At the r²SCAN+rVV10 level, zinc-blende CaTe shows a volume of 43.7 Å³/atom. As measured, CaTe (Fm-3m) has a volume of 31.93 Å³/atom (diffraction). According to r²SCAN, AsCs₃O₄ (R3m) has a volume of 24.0 Å³/atom. In experiments on AsCs3O4 (Pnma), the volume is 23.30 Å³/atom (diffraction). At the r²SCAN level, LiP₂Rh₂Tb (P3̄m1) shows a volume of 15.1 Å³/atom. According to r²SCAN+rVV10, TlSe-type KInS2 (I4/mcm) has a volume of 24.8 Å³/atom. Measurements on KInS2 (C2/c) find a volume of 27.91 Å³/atom (diffraction). At the r²SCAN level, HgRuZn₂ (Fm3̄m) shows a volume of 15.1 Å³/atom. According to r²SCAN, PbF2 (Pmn21) has a volume of 15.9 Å³/atom. In the lab, PbF2 (Fm-3m) shows a volume of 17.38 Å³/atom (diffraction). According to r²SCAN, AuK₄Li₅ (I4/mmm) has a volume of 39.4 Å³/atom. According to r²SCAN+rVV10, AlCZr₂ MAX phase (P6₃/mmc) has a volume of 17.3 Å³/atom. At the r²SCAN+rVV10 level, Bi₂S₄Sr₃Te₂ (R3̄m) shows a volume of 29.5 Å³/atom. At the r²SCAN+rVV10 level, ClSe₂Tl₅ (I4/mcm) shows a volume of 29.1 Å³/atom. According to r²SCAN, As₂ScTi₃ (I4mm) has a volume of 16.8 Å³/atom. At the r²SCAN+rVV10 level, LiPtTlZr (F4̄3m) shows a volume of 17.4 Å³/atom. According to r²SCAN, AuK₃Sn₄ (Pmmn) has a volume of 36.3 Å³/atom. According to r²SCAN+rVV10, CdCsCuSb₄ (I4̄m2) has a volume of 33.5 Å³/atom. According to r²SCAN, Cu₂LaSi₂ (I4/mmm) has a volume of 17.2 Å³/atom. According to r²SCAN, A-site-ordered BaMn₂O₆Sm (P4/mmm) has a volume of 11.6 Å³/atom. At the r²SCAN+D4 level, Cl₂SeZn₂ (I4̄m2) shows a volume of 23.7 Å³/atom. At the r²SCAN level, Li2ZnSi (P63/mmc) shows a volume of 15.6 Å³/atom. Measurements on Li2ZnSi (P-3m1) find a volume of 16.06 Å³/atom (diffraction). According to HSE, CsCl-type OSr has a volume of 14.9 Å³/atom. In experiments on OSr (Fm-3m), the volume is 17.19 Å³/atom (298 K, diffraction). According to r²SCAN, Ba2MgOsO6 (Fm-3m) has a volume of 13.2 Å³/atom. According to r²SCAN, LiPd4InGe (P4/mmm) has a volume of 15.9 Å³/atom. At the r²SCAN level, Sr3Hg2Te2 (R-3m) shows a volume of 34.7 Å³/atom. At the r²SCAN level, TmPd4Al (I4/mmm) shows a volume of 15.8 Å³/atom. According to r²SCAN, AuNdSb (P6₃/mmc) has a volume of 25.9 Å³/atom. As measured, AuNdSb (P63/mmc) has a volume of 24.94 Å³/atom (295 K, diffraction).